DFT results

formula & symmetry & case & theory & remark & result & experimental value \\
\hline
Ta2Pb4O9 & P63/m & - & r2SCAN & - & volume 16.2 A^3/atom & - \\
TlK4F5 & I4 & - & PET-MAD-S 1.6 (machine-learned potential) & - & volume 19.4 A^3/atom & - \\
Pb2Mg2SeTe3 & P-4m2 & - & r²SCAN+rVV10 & - & ΔH_f -0.63 eV per atom & - \\
ScBa2O3Cl & P4/nmm & - & BEEF-vdW & - & m_e* 0.70 mₑ & - \\
InS & I4/mmm & - & rev-vdW-DF2 & without LO-TO splitting & highest optical phonon frequency at Γ 286 cm⁻¹ & InS (Pnnm): highest zone-centre phonon 317.6 cm⁻¹ (single crystal, 300 K, Raman scattering) \\
Ga3In2PAs4 & R3m & - & PBEsol & - & bulk modulus B 64 GPa & - \\
Mn2Ge & P63/mmc & (0001) in-plane biaxial strain of -0.5% & WC & - & average DOS within approximately ±0.2 eV of the Fermi level 0.948 states/eV per atom; spin polarization near the Fermi level -29.56 %; highest spin magnetic moment among all atomic sites 2.567 μB & - \\
MnMo2Ta & Immm & - & HSE06 & - & average DOS within approximately ±0.2 eV of the Fermi level 0.429 states/eV per atom; mean carrier speed at the Fermi energy 7.523 10⁵ m/s; G_VRH 126.7 GPa; VRH-averaged elastic modulus E 327.4 GPa; Hill-averaged Poisson ratio 0.292; polycrystalline longitudinal sound velocity 6.014 km/s & - \\
GaAlBP3 & P3m1 & - & DSH & - & calculated smallest direct gap 1.892 eV & - \\
CrRbS2 & R3m & (10-10) in-plane biaxial strain of -1% & r2SCAN & without LO-TO splitting & highest optical phonon frequency at Γ 335 cm⁻¹ & - \\
2H delafossite CuYO2 & - & (10-10) in-plane biaxial strain of +0.8% & PBEsol & - & lowest optical phonon frequency at Γ (imaginary shown as negative) 39.52 cm⁻¹; direction-averaged lattice contribution to the thermal conductivity at 300 K 19.04 W m⁻¹ K⁻¹; lattice contribution to the thermal conductivity normal to the c axis at 300 K 16.14 W m⁻¹ K⁻¹; lattice thermal conductivity in the c direction at 300 K 24.83 W m⁻¹ K⁻¹; mean κ_lat of the monoisotopic crystal at T = 300 K 19.35 W m⁻¹ K⁻¹ & - \\
NbTa2 & I4/mmm & - & HSE03+SOC & - & bulk modulus B 196 GPa & - \\
TlYSSe & P-6m2 & - & PBEsol & - & volume 26.3 A^3/atom & - \\
MnMgC2O6 & R-3 & (10-10) in-plane biaxial strain of -0.5% & M08-SO & - & net magnetization 0.50 μB/atom & - \\
AlAgSe2 & P3m1 & -1.5% strain applied along the [1-100] axis & PBE0 & - & volume 21.3 A^3/atom & unstrained AlAgSe2 (I-42d): volume 23.83 Å³/atom (diffraction) \\
RbClF & I4/mmm & - & PBEsol+D3(BJ) & - & lowest optical phonon frequency at Γ (imaginary shown as negative) 39.68 cm⁻¹ & - \\